YZrSn [P4/nmm, #129], lattice fixed to that of YZrBi by GGA-PBEsol => softest optical mode frequency at q = 0 (negative if unstable) 77.47 cm-1
RhAsSe [P2_13, #198], lattice fixed to that of RhAsTe by HSE => theoretical smallest valence-to-conduction band gap at the same k-point 1.785 eV
VTiCN [R-3m, #166] by GGA-PBEsol => DOS near EF (about ±0.2 eV) 0.442 states/eV per atom, Hill shear modulus 205.8 GPa, Hill-averaged Young's modulus 504.7 GPa, stiffness matrix element C11 587.9 GPa, stiffness matrix element C12 161.3 GPa, stiffness matrix element C13 174.8 GPa
NaCl-type MgTe by HSE06+BSE => refractive index n at 589 nm with electron-hole interaction 3.418
V4Au [I4/m, #87] by GGA-PBEsol => V/N 13.7 Å^3/atom
NbCo4Al [F-43m, #216], +1.5% [001] uniaxial strain by r²SCAN => softest optical mode frequency at q = 0 (negative if unstable) 25.03 cm-1
SrSnSe2 [R-3m] by LDA => harmonic mean of the directional hole effective masses 0.298 m₀
BaPbWO6 [P312, #149], at 6 gigapascals by LDA => mean clamped-ion dielectric constant 5.140, orientationally averaged refractive index in the long-wavelength limit 2.267
NaAlTe2 [P-3m1] by PET-OMat-S (machine-learned potential) => stiffness matrix element C44 17.27 GPa, Poisson's ratio (Voigt–Reuss–Hill average) 0.276, longitudinal sound velocity vl (polycrystalline) 3.852 km/s, aggregate shear-wave velocity VS 2.143 km/s, θD from elastic constants 235.0 K
NaO3 [P21], at 5 GPa by r²SCAN (remark: doubtful: the cell's symmetry or starting geometry may have kept it from a lower structure) => lattice parameter a 4.112 Å, b-axis lattice constant 3.710 Å, calculated density 2.639 g/cm3, volumetric strain -13.97 %
ordered Mg0.5Cd0.5Te [P-4m2, #115], biaxial ε∥ = +2.4%, (001) plane by evGW0@r2SCAN => theoretical smallest valence-to-conduction band gap at the same k-point 2.630 eV
LiAg3I4 [I-42m, #121] by LDA (remark: doubtful: it includes the strain energy of another functional's geometry) => heat of formation -0.65 eV/atom
KCdYF6 [P312, #149] by GGA-PBEsol => heat of formation -3.14 eV/atom
Ca4SeSF4 [C2/m, #12] by r²SCAN => softest optical mode frequency at q = 0 (negative if unstable) 111.1 cm-1, mean clamped-ion dielectric constant 3.288, orientationally averaged refractive index in the long-wavelength limit 1.813
Ca2Ni3Au [R-3m, #166] by r²SCAN => DOS near EF (about ±0.2 eV) 0.805 states/eV per atom
InGa4Al3N8 [R3m, #160] by r²SCAN => calculated density 5.292 g/cm3, avg. NN distance rNN 1.926 Å, lattice parameter a 3.186 Å, lattice parameter c 62.84 Å, avg. NN distance at the N site (4 neighbors) 1.957 Å
GeSi2 [Imma, #74], +0.5% [010] uniaxial strain by r²SCAN => d_max from Ge to its first coordination shell 2.434 Å, strain averaged over the two transverse directions -0.096 %
Mo [Im-3m], -1% uniaxial strain along [110] by r²SCAN => EPC constant λ 0.418, electron mean free path at 300 K 13.37 nm [observed: unstrained Mo (bcc, Im-3m): electron–phonon coupling constant = 0.41 (by McMillan's formula, from McMillan equation with mu* = 0.13)]
Heusler MnPd2In, biaxial ε∥ = -0.75%, (001) plane by r2SCAN+SOC => DOS near EF (about ±0.2 eV) 0.418 states/eV per atom, largest on-site spin moment 4.185 μB, largest magnitude of the atomic orbital moment μL 0.009 μB [observed: unstrained MnPd2In (Fm-3m): ordered moment = 4.3 μB (powder, for Mn, neutron diffraction)]
RuPt2 [Immm, #71] by r²SCAN => V/N 14.7 Å^3/atom
Ti4PtCu [P4/mmm, #123] by BEEF-vdW => V/N 16.0 Å^3/atom
Hf3TaCN3 [Pmmm] by GGA-PBEsol => θD from elastic constants 520.2 K
scheelite-type BaWO4, biaxial ε∥ = +1%, (001) plane by HSE => theoretical smallest valence-to-conduction band gap at the same k-point 6.352 eV
ordered Ga0.25Al0.75N [R-3m, #166], +1.5% [1-100] uniaxial strain by PET-OMat-S (machine-learned potential) => V/N 8.8 Å^3/atom